Simulation summary

[PET-OMat-S (machine-learned potential)] hexagonal AlAuSc (P6₃mc): volume = 18.6 Å³/atom
[LDA] trigonal TlMg₂Y₃ (P3̄m1): volume = 25.2 Å³/atom
[LDA] rhombohedral MoTaN (R3m): volume = 12.3 Å³/atom; vs measured: MoTaN (P4/nmm): volume = 12.34 Å³/atom (diffraction)
[r²SCAN] cubic ordered Mg₂Si₀.₂₅Ge₀.₇₅ (Pm3̄m): volume = 21.4 Å³/atom
[PBEsol] c-BN, -1% biaxial strain in the (111) plane: volume = 5.8 Å³/atom; vs measured: unstrained BN (F-43m): volume = 5.91 Å³/atom (diffraction)
[LDA] tetragonal Ni₂HfSi₂ (I4/mmm): volume = 12.9 Å³/atom
[PET-OMat-S (machine-learned potential)] B2 ZnY (Pm-3m): volume = 22.9 Å³/atom; vs measured: volume = 22.90 Å³/atom (diffraction)
[PBEsol] rhombohedral AlH₃ (R3̄c): volume = 8.0 Å³/atom; vs measured: AlH3 (Pnnm): volume = 9.52 Å³/atom (293 K, diffraction)
[r²SCAN] Ta2NbCN2 (P-6m2): volume = 11.0 Å³/atom
[MACE-MPA-0 (machine-learned potential)] hcp Ca, started as Cmcm: volume = 42.5 Å³/atom; vs measured: Ca (Fm-3m): volume = 43.34 Å³/atom (diffraction)
[PET-MAD-S 1.6+D3(BJ) (machine-learned potential)] zincblende CdTe, +1% biaxial strain in the (001) plane: volume = 34.7 Å³/atom; vs measured: unstrained CdTe (F-43m): volume = 34.01 Å³/atom (diffraction)
[PBEsol] trigonal PtRb₂C₂ (P3̄m1): volume = 25.7 Å³/atom; vs measured: volume = 26.08 Å³/atom (diffraction)
[PBEsol] cubic Al₄Ni₃Co (Im3̄m): volume = 11.6 Å³/atom
[PET-OMAD-S+D3(BJ) (machine-learned potential)] half-Heusler NiScSb, +1.5% biaxial strain in the (001) plane: volume = 18.0 Å³/atom
[PET-MAD-S 1.6 (machine-learned potential)] tetragonal B₂AsSb (P4̄m2), +1.2% biaxial strain in the (001) plane: volume = 16.1 Å³/atom
[PBE] tetragonal Al₅RhTa₂ (P4/mmm): volume = 16.0 Å³/atom
[PET-OMat-S (machine-learned potential)] rock-salt LaSe (Fm-3m), +1.5% biaxial strain in the (001) plane: volume = 29.2 Å³/atom; vs measured: unstrained LaSe (Fm-3m): volume = 27.65 Å³/atom (diffraction)
[PBEsol] cubic Ir₃Nb (Pm3̄m): volume = 14.6 Å³/atom; vs measured: volume = 14.72 Å³/atom (diffraction)
[MS2] antifluorite Rb2Se (Fm-3m): volume = 43.3 Å³/atom; vs measured: volume = 42.97 Å³/atom (diffraction)
[PBEsol] tetragonal Al₂InP₂As (I4̄m2), +1.5% biaxial strain in the (001) plane: volume = 23.1 Å³/atom
[PET-OMat-S+D3(BJ) (machine-learned potential)] BeZn2S3 (P3m1), +1% biaxial strain in the (10-10) plane: volume = 17.8 Å³/atom
[WC] alpha-quartz SiO₂ (P3₁21), -0.5% biaxial strain in the (0001) plane: volume = 12.2 Å³/atom; vs measured: unstrained SiO2 (P3121): volume = 12.62 Å³/atom (diffraction)
[PBEsol] B11 ZrAg (P4/nmm), at 12 GPa: volume = 17.8 Å³/atom; vs measured: ZrAg (P4/nmm) at ambient pressure: volume = 19.85 Å³/atom (diffraction)
[PBEsol] fcc Pt: volume = 15.0 Å³/atom; vs measured: volume = 15.09 Å³/atom (diffraction)